SevenNet-l3i5 (machine-learned potential) predicts that CoFe5Ni4 in P4/m (remark: doubtful: it relaxed to a cell whose proportions differ from the given one's by over 8%) has an atomic volume of 11.3 Å^3/atom. DFT-HSE06 gives InScSe2 in R-3m an atomic volume of 25.6 Å^3/atom. LAK gives IrS6Sr4 in R-3c an atomic volume of 24.6 Å^3/atom. DFT-r2SCAN predicts that La2YRhPd2Sn3 in Amm2 has an atomic volume of 23.0 Å^3/atom. PET-OMat-S (machine-learned potential) gives PuBr3 in P63/m an atomic volume of 30.5 Å^3/atom. SOGGA gives Cr3Si-type NiV3 an atomic volume of 12.2 Å^3/atom. MACE-MPA-0 (machine-learned potential) predicts that Co2Cu6Ni5Pt3 in P1 has an atomic volume of 12.4 Å^3/atom. PET-OMAD-S (machine-learned potential) gives Rh2Y2Zn in C2/c an atomic volume of 19.3 Å^3/atom. DFT-PBEsol predicts that PoSc in P6_3/mmc has an atomic volume of 27.0 Å^3/atom. When it is measured, the volume is 26.50 Å³/atom (diffraction). EAM (force field) gives Al8Cu in I4/mmm an atomic volume of 14.9 Å^3/atom. WC predicts that Fe6Ge2Si in P-62m has an atomic volume of 11.9 Å^3/atom. PET-OMat-S (machine-learned potential) gives Al2IrMg4Pt in P-6m2 an atomic volume of 17.9 Å^3/atom.